Computed values

When Al2PAs (space group Pmn21) (+1.2% uniaxial strain along [010]) is calculated with MACE-MPA-0 (machine-learned potential), the volume per atom is 22.2 Å3/atom. When VCoO₄ (space group Cmmm, no. 65) (-2% (100) biaxial strain) is calculated with DFT-PBEsol, the volume per atom is 8.7 Å3/atom. When C10H4Cl5NO2S (space group P-1) is calculated with BEEF-vdW, the volume per atom is 16.8 Å3/atom. In experiments on C10H4Cl5NO2S (P-1), the volume is 15.86 Å³/atom (294 K, diffraction). We ran DFT-HSE06 on TiPtNi2Ge2 (space group P4mm) and found that its volume per atom is 13.7 Å3/atom. When Cs4CdIn2Cl12 (space group R-3m) is calculated with DFT-HSE06, the volume per atom is 31.1 Å3/atom. We ran DFT-HSE06 on Pt₈TaZr (space group Cmmm, no. 65) and found that its volume per atom is 15.8 Å3/atom. We ran PBE+U on Mn₂La₂BaO₇ (space group Cmcm, no. 63) and found that its volume per atom is 13.8 Å3/atom. We ran DFT-PBEsol on Ni₄Co₅ (space group I4/mmm, no. 139) and found that its volume per atom is 10.4 Å3/atom. We ran MACE-MPA-0 (machine-learned potential) on fcc Fe (space group Fm-3m, no. 225) (under uniaxial strain of -0.5% in the [110] direction) and found that its volume per atom is 10.3 Å3/atom. In the lab, unstrained Fe (Fm-3m) shows a volume of 11.89 Å³/atom (diffraction). We ran DFT (LDA) on TiZrO₄ (space group P-42₁m, no. 113) and found that its volume per atom is 11.2 Å3/atom. When Ni₆Pd₂Pt (space group C2/m, no. 12) is calculated with PET-OMat-S (machine-learned potential), the volume per atom is 12.5 Å3/atom. We ran DFT (LDA) on AuCr₂Se₄ (space group Fd-3m, no. 227) (moments aligned in the same direction) and found that its volume per atom is 20.5 Å3/atom. When Rb2NbO3F (space group I4mm) is calculated with DFT-PBEsol, the volume per atom is 16.4 Å3/atom. We ran DFT-PBE on Al₄Ni₄TbMg₄ (space group I4/mmm, no. 139) and found that its volume per atom is 15.9 Å3/atom. When AgIr₈ (space group I4/mmm, no. 139) is calculated with PET-OMat-S (machine-learned potential), the volume per atom is 15.2 Å3/atom. We ran PET-OMat-S (machine-learned potential) on Ti₂HfSi₃ (space group P-1, no. 2) and found that its volume per atom is 15.8 Å3/atom.